Computed values

Formula; Symmetry; Case; Theory; Volume [Å³ per atom]; expt.
211 MAX phase Zr2AlC; -; -; PET-OMat-S (machine-learned potential); 17.4; -
KZnCO3F; P-6m2; -; PBE+D3; 12.9; KZnCO3F (P-6c2): volume 13.02 Å³/atom (293 K, diffraction)
InGaP2; P3m1; uniaxial strain ∥ [11-20]: +1%; GFN1-xTB (tight binding); 24.3; -
As4P3Cl3; Pc; +1.5% biaxial strain in the (001) plane; PET-OMAD-S+D3(BJ) (machine-learned potential); 22.0; -
CaF2; Fm-3m; -1% equibiaxial strain in (001); GGA-PBEsol; 13.1; unstrained CaF2 (Fm-3m): volume 13.59 Å³/atom (298 K, diffraction)
CaIrO2S; P4/mmm; -; GGA-PBE; 15.6; -
Sn4Se3S; Pm-3m; -; optB88-vdW; 28.0; -
WAl5; P6_322; -; r²SCAN; 15.1; -
Na2HgI4; I-4; -; PET-OMat-S (machine-learned potential); 46.7; -
anatase-type ZrO2; I41/amd; -; GGA-PBE; 14.7; ZrO2 (P21/c): volume 11.72 Å³/atom (diffraction)
Ba2OsAlS6; Fm-3m; -; MACE-MPA-0 (machine-learned potential); 22.0; -
Gd2Cr3Co14; R-3m; -; PBE+U; 12.7; -
HfTi7Si8; Pm; uniaxial strain ∥ [010]: +0.5%; GGA-PBEsol; 14.8; -
10H-ZnS; P6_3mc; -; PET-OMat-S (machine-learned potential); 20.2; volume 19.76 Å³/atom (10-layer polytype, diffraction)
fcc Co; -; -; GGA-PBE; 10.9; volume 11.13 Å³/atom (diffraction)
Mg3Ni2Ga; Fd-3m; -; GGA-PBE; 15.8; volume 15.80 Å³/atom (293 K, diffraction)
NdYV8B2; P6/mmm; -; GGA-PBE; 15.4; -
half-Heusler HfNiSn; F-43m; -4.5% uniaxial strain along [111]; PET-MAD-S 1.6 (machine-learned potential); 18.2; unstrained HfNiSn (F-43m): volume 18.76 Å³/atom (diffraction)
Sn4As3; R-3m; +2.4% uniaxial strain along [1-100]; optB88-vdW; 28.0; unstrained Sn4As3 (R-3m): volume 24.76 Å³/atom (diffraction)
Ga5P4As; Imm2; -; GFN1-xTB (tight binding); 22.8; -
PbCdSSe; P-6m2; under 1.5 GPa pressure; PBEsol+D3(BJ); 29.3; -
Ga4AlAs5; Imm2; uniaxial strain ∥ [010]: +1.5%; GGA-PBEsol; 23.2; -
hcp Cu; P63/mmc; -; EAM (force field); 11.8; Cu (Fm-3m): volume 11.83 Å³/atom (diffraction)
Ba3HfZr2O9; Cmmm; -; GGA-PBEsol; 14.5; -